First-principles data

* HfNi2B2 (I4/mmm): PBEsol+DMFT calculated bandgap energy 0.00 eV
* CsRbHOCl (P1), -0.75% biaxial strain in the (001) plane: HSE06 calculated bandgap energy 4.68 eV
* YLaO3 (P3m1, No. 156), (0001)-plane biaxial strain: -2.25%: HSE06 calculated bandgap energy 5.62 eV
* Zn6S3SeTe2 (P3m1, No. 156): PBEsol calculated bandgap energy 0.22 eV
* CuAuV4C2 (P-6m2, No. 187): WC calculated bandgap energy 0.00 eV
* zinc-blende AlAs (F-43m), +1.5% uniaxial strain along [110]: RS-DDH calculated bandgap energy 2.03 eV [observed: unstrained AlAs (F-43m): band gap 2.16 eV]
* HfSiO4 (I41/amd, No. 141), under uniaxial strain of -3% in the [110] direction: RS-DDH+SOC calculated bandgap energy 8.12 eV [observed: unstrained HfSiO4 (amorphous): band gap 6.0 eV]
* AgCuTi4 (P4/mmm, No. 123), keeping the Ti4AuAg lattice: HISS calculated bandgap energy 0.00 eV
* ScPdBi (F-43m), on the lattice of LaPdBi: r²SCAN calculated bandgap energy 0.00 eV
* Ga3AlAsSb3 (Pmm2), +2.4% biaxial strain in the (100) plane, other dimensions held: SCAN0 calculated bandgap energy 1.16 eV
* Zn3Mg2Se4Te (R3m, No. 160): r²SCANh calculated bandgap energy 1.66 eV
* Zr4P2Se3S (Pm), -1.5% uniaxial strain along [100]: r²SCAN+D3(BJ) calculated bandgap energy 0.00 eV